InAl3N3As [R3m], +1.5% biaxial strain in the (0001) plane, other dimensions held by DFT-PBEsol (remark: doubtful: the k-mesh, or the interpolation on it, may be too coarse; without LO-TO splitting) => ω_max(Γ) 699 cm-1
SrNiZn2 [R3m, rhombohedral], using the SrNiCu2 cell parameters by DFT-r2SCAN (remark: without LO-TO splitting) => ω_max(Γ) 262 cm-1
Sc3SeP2 [Immm, orthorhombic] by DFT-HSE06 (remark: without LO-TO splitting) => ω_max(Γ) 341 cm-1
TlCdFBr2 [P2_1/m, monoclinic], +1% isotropic strain within the (001) plane by r2SCAN+rVV10 (remark: without LO-TO splitting) => ω_max(Γ) 333 cm-1
Sn2AsSe [R-3m] by DFT-HSE06 (remark: without LO-TO splitting) => ω_max(Γ) 149 cm-1
MnGa [P213] by MACE-MPA-0 (machine-learned potential) (remark: without LO-TO splitting) => ω_max(Γ) 230 cm-1
HfTi2S6 [P-31m, trigonal], -1.5% isotropic strain within the (0001) plane by vdW-DF-cx (remark: without LO-TO splitting) => ω_max(Γ) 360 cm-1
KAuSe2 [P4/mbm, tetragonal], -3% isotropic strain within the (100) plane by BEEF-vdW (remark: without LO-TO splitting) => ω_max(Γ) 215 cm-1; vs experiment: unstrained KAuSe2 (P4/mbm): highest zone-centre phonon = 231 cm⁻¹ (far-infrared absorption)
ordered CrS1.5Se0.5 [P3m1, trigonal], pressurized to 8 GPa by LDA+U (remark: without LO-TO splitting) => ω_max(Γ) 524 cm-1
Ti3Ga5 [Pmmm] by DFT-HSE06 (remark: without LO-TO splitting) => ω_max(Γ) 318 cm-1
ScInZnSe3 [Cmcm, orthorhombic] by DFT-HSE06 (remark: without LO-TO splitting) => ω_max(Γ) 267 cm-1
PbNb2O6 [C2/m] by DFT-HSE06 (remark: without LO-TO splitting) => ω_max(Γ) 860 cm-1
ScSb2Se2S2Br [C2/m, monoclinic] by HSE06+D3(BJ) (remark: without LO-TO splitting) => ω_max(Γ) 308 cm-1
CuInSnTe3Se [P1, triclinic] by DFT-HSE06 (remark: without LO-TO splitting) => ω_max(Γ) 213 cm-1
In2Al2N3Sb [Cm] by DFT-HSE06 (remark: without LO-TO splitting) => ω_max(Γ) 703 cm-1
Sr2MgP2 [Cmc2_1, orthorhombic] by PET-MAD-S 1.6 (machine-learned potential) (remark: without LO-TO splitting) => ω_max(Γ) 326 cm-1